First-principles data

Q: What does PBEsol give for hexagonal barium copper bismuth arsenide Ba2Cu2BiAs (No. 187) (at 1 GPa)?
A: The mean atomic volume is 26.4 Å³/atom.

Task: estimate the HSE06 result for titanite-type CaGe2O5 (C2/c).
Answer: computed band gap E_g 4.63 eV

Task: estimate the AM05 result for orthorhombic calcium nickel nitride Ca3NiN3 (No. 63) (remark: doubtful: the smearing may have much effect on the result).
Answer: spin polarization around the Fermi energy -9.37 % and largest local magnetic moment (spin contribution) 0.311 Bohr magnetons

Q: What does PET-OMat-S (machine-learned potential) give for monoclinic Zn6SSe2Te3 (No. 6)?
A: The lowest zone-center optical phonon frequency (negative if imaginary) is 38.17 cm⁻¹.

Task: estimate the r2SCAN result for tetragonal Al2Zr2TeSe (No. 99) (+2% biaxial strain in the (110) plane).
Answer: DOS near E_F (about ±0.2 eV) 0.627 states/eV per atom, strain energy E_s 4.751 meV per atom and mean in-plane normal stress in the tension-positive convention 1.683 GPa

Task: estimate the SevenNet-l3i5 (machine-learned potential) result for nine-layer rhombohedral barium ruthenate (+1.5% uniaxial strain along [1-100], other dimensions held).
Answer: strain energy E_s 1.588 meV per atom and stress along the uniaxial loading direction (positive for tension) 2.332 GPa

Task: estimate the PBEsol result for cubic niobium diarsenide (NbAs2) (No. 205).
Answer: formation energy per atom 0.18 eV/atom

Task: estimate the PET-OMat-S (machine-learned potential) result for hexagonal vanadium cobalt germanide VCoGe (No. 186).
Answer: lowest zone-center optical phonon frequency (negative if imaginary) 119.8 cm⁻¹

Q: What does PBEsol give for tetragonal intermetallic NbRu2Al3 (No. 123)?
A: The DOS near E_F (about ±0.2 eV) is 0.730 states/eV per atom, the shear modulus (VRH average) is 103.2 GPa, the modulus of elasticity (Hill average) is 262.0 GPa, the second-order elastic constant C11 is 320.6 GPa, the second-order elastic constant C12 is 116.4 GPa and the second-order elastic constant C13 is 141.6 GPa.

Q: What does SevenNet-l3i5 (machine-learned potential) give for monoclinic intermetallic Sc6Zn6In2Sn (No. 12)?
A: The shear modulus (VRH average) is 27.21 GPa, the modulus of elasticity (Hill average) is 72.76 GPa, the Poisson's ratio ν_H in the Hill approximation is 0.337, the longitudinal wave speed c_L in a polycrystal is 4.370 km s⁻¹, the polycrystalline shear wave velocity is 2.167 km s⁻¹ and the θ_D from elastic constants is 269.9 K.

Task: estimate the PET-OMAD-S (machine-learned potential) result for cubic lithium cadmium silicide Li2CdSi (No. 216) (remark: without LO-TO splitting).
Answer: highest Γ-point phonon frequency 343 cm⁻¹

Task: estimate the r2SCAN result for Sn2NbTe4 (C2/m) (on the lattice of Ti2NbTe4).
Answer: DOS near E_F (about ±0.2 eV) 0.583 states/eV per atom

Task: estimate the PBEsol result for tetragonal intermetallic Hf3NbFe4 (No. 123).
Answer: formation energy per atom -0.30 eV/atom

Task: estimate the PBEsol result for tetragonal sodium niobium oxide (NaNbO3) (No. 99) (+1.8% shear strain between [001] and [110]) (remark: doubtful).
Answer: hole effective mass (harmonic mean over directions) 1.590 m_0

Q: What does LDA give for rhombohedral strontium tin iodide Sr2SnI6 (No. 166)?
A: The hole effective mass (harmonic mean over directions) is 1.964 m_0.

Q: What does r2SCAN give for trigonal Ga3Al5N7Sb (No. 156)?
A: The volumetric mass density is 4.544 g/cm3, the mean nearest-neighbor separation is 1.960 Å, the a-axis length is 3.126 Å, the c lattice constant is 24.36 Å and the average of the 4 shortest interatomic distances from the Sb site is 3.033 Å.

Q: What does r²SCAN+D3(BJ) give for tetragonal BiSbOS2 (No. 129)?
A: The a-axis length is 3.893 Å, the c lattice constant is 13.64 Å, the volumetric mass density is 6.600 g/cm3 and the mean nearest-neighbor separation is 2.443 Å.

Q: What does PBEsol+U give for orthorhombic Gd2B3C2 (No. 65) (+0.75% uniaxial strain along [001])?
A: The DOS near E_F (about ±0.2 eV) is 0.290 states/eV per atom, the spin polarization around the Fermi energy is -3.31 % and the largest local magnetic moment (spin contribution) is 6.918 Bohr magnetons.

In the lab, SiO2 (P42/mnm) shows an optical gap of 8.75 eV (single crystal, 290 K, optical absorption threshold).
Q: What does HSE06+D3(BJ) give for trigonal silicon dioxide (SiO2) (No. 164)?
A: The computed E_g^dir is 8.648 eV and the median photon energy of the optical transitions is 16.59 eV.

Q: What does HSE06 give for CsCu2P (I41/amd)?
A: The a-axis length is 7.638 Å, the c lattice constant is 8.445 Å, the volumetric mass density is 3.923 g/cm3, the mean nearest-neighbor separation is 2.561 Å, the shortest Cu–neighbor distance in the first coordination shell is 2.182 Å and the maximum first-shell bond length around copper is 2.182 Å.

Task: estimate the PBEsol result for monoclinic iron cobalt carbide FeCoC (No. 10) (spins up-up-down-down).
Answer: mean nearest-neighbor separation 1.884 Å

Task: estimate the PBEsol result for hexagonal Sc3Ti3FeBiSb (No. 189).
Answer: magnetic moment 0.24 μ_B/atom

Task: estimate the rVV10 result for Zr4CuIn3 (P4/mmm).
Answer: DOS near E_F (about ±0.2 eV) 0.641 states/eV per atom

Task: estimate the PBEsol result for tetragonal Rb2TiBrCl5 (No. 107).
Answer: mean atomic volume 27.8 Å³/atom